orthorhombic ordered Hf0.75Zr0.25Se2 [Pmm2] was studied in DFT-PBEsol, where its volume equals 23.0 Å³ per atom.

Cs2AgInCl6 double perovskite [Fm-3m] was studied in DFT-PBEsol, where its volume equals 28.0 Å³ per atom. Measurements on it find a volume of 28.68 Å³/atom (213 K, diffraction).

zinc-blende GaBi was studied in AM05, where its volume equals 32.6 Å³ per atom.

marcasite-type RuSb2 was studied in DFT-PBE, where its volume equals 22.3 Å³ per atom. In the lab, it shows a volume of 21.05 Å³/atom (diffraction).

Within DFT-PBEsol, monoclinic NaLi2F3 (sodium lithium fluoride) [P2/m] ((010) in-plane biaxial strain of +1%) is found to have a volume of 9.8 Å³ per atom.

Within RPBE, Pt2Ni2Ga3Al3 [Pm] (+1.5% biaxial strain in the (001) plane) is found to have a volume of 16.1 Å³ per atom.

Sn3Ge5 [Pmm2] was studied in PET-OMat-S (machine-learned potential), where its volume equals 28.5 Å³ per atom.

Within DFT-PBEsol, pyrochlore In2Ge2O7 (at 4.5 gigapascals) is found to have a volume of 10.4 Å³ per atom. Experimentally, In2Ge2O7 (C2/m) at ambient pressure has a volume of 12.73 Å³/atom (300 K, diffraction).

Within PET-OMat-S+D3(BJ) (machine-learned potential), trigonal Y3Sc2InN6 (yttrium scandium indium nitride) [P3m1] is found to have a volume of 13.0 Å³ per atom.

cubic AuGe2 (gold germanide) [Fm-3m] was studied in DFT-PBEsol, where its volume equals 19.9 Å³ per atom.

tetragonal Ce2GaSb4As [I4mm] ((001) in-plane biaxial strain of -1.2%) was studied in DFT-PBEsol, where its volume equals 23.4 Å³ per atom.

Within DFT-PBE, cubic intermetallic BiSn [Fm-3m] (+1% uniaxial strain parallel to [110]) is found to have a volume of 32.4 Å³ per atom.

Within PET-OMAD-S (machine-learned potential), Mo3AlC2 [P63/mmc] (-2.4% biaxial strain in the (0001) plane) is found to have a volume of 11.8 Å³ per atom.

Within DFT-PBEsol, rhombohedral CuTiO2 (copper titanium oxide) [R-3m] is found to have a volume of 11.0 Å³ per atom.

Within SevenNet-l3i5 (machine-learned potential), orthorhombic Pb2CoVO6 (lead cobalt vanadium oxide) [Pmm2] is found to have a volume of 14.3 Å³ per atom.

monoclinic Zr2NbCN2 [Pm] was studied in MACE-MPA-0 (machine-learned potential), where its volume equals 12.9 Å³ per atom.

Within DFT-PBE, hexagonal intermetallic MnFe3 [P-6m2] is found to have a volume of 10.3 Å³ per atom.

Within rev-vdW-DF2, hexagonal AlBNSb [P-6m2] is found to have a volume of 17.7 Å³ per atom.

Within MACE-MPA-0+D3(BJ) (machine-learned potential), monoclinic ordered Sc0.5In0.25Al0.25N [P2/m] ((001) in-plane biaxial strain of -1%) is found to have a volume of 10.6 Å³ per atom.

GeSiO4 [Cmmm] was studied in DFT (LDA), where its volume equals 8.4 Å³ per atom.

Within DFT-PBE, rhombohedral LaAl2BiO6 (lanthanum aluminum bismuth oxide) [R32] is found to have a volume of 11.1 Å³ per atom.

Within PET-OMat-S (machine-learned potential), Zn2Sb [P4/nmm] is found to have a volume of 19.8 Å³ per atom.

orthorhombic ordered In0.5Al0.5Sb [Amm2] was studied in PW91 (remark: doubtful: it relaxed to a cell whose proportions differ from the given one's by over 8%), where its volume equals 27.0 Å³ per atom.

orthorhombic ordered TiSi0.75Ge0.25 [Fmmm] was studied in DFT (r2SCAN), where its volume equals 14.8 Å³ per atom.

Within rigid-ion Morse (force field), rhombohedral LiAlSn2O6 (lithium aluminum tin oxide) [R3] is found to have a volume of 10.6 Å³ per atom.

hexagonal close-packed Sn was studied in PET-OMat-S (machine-learned potential), where its volume equals 27.8 Å³ per atom. Experiment gives Sn (I41/amd) a volume of 27.06 Å³/atom (298 K, diffraction).

Within GFN1-xTB (tight binding), Sn3Si2 [Cm] (-2% biaxial strain in the (001) plane) is found to have a volume of 27.5 Å³ per atom.

Within PET-OMat-S (machine-learned potential), orthorhombic ordered Hf0.5Ti0.5VO4 [Imm2] is found to have a volume of 11.0 Å³ per atom.

orthorhombic ordered Sc0.4In0.4Al0.2N [Imm2] was studied in SevenNet-0 (machine-learned potential), where its volume equals 11.6 Å³ per atom.

Within PET-MAD-S 1.6 (machine-learned potential), orthorhombic Ta2O5 (tantalum oxide) [Cmmm] ((001) in-plane biaxial strain of -3.6%) is found to have a volume of 12.9 Å³ per atom. Experiment gives unstrained Ta2O5 (Pmmm) a volume of 12.73 Å³/atom (diffraction).

Within MACE-MPA-0 (machine-learned potential), trigonal LiSbTe2 [P-3m1] (-1% uniaxial strain parallel to [0001]) is found to have a volume of 28.6 Å³ per atom.

monoclinic Ti3SiO8 [C2/m] was studied in PET-OMAD-S (machine-learned potential), where its volume equals 9.7 Å³ per atom.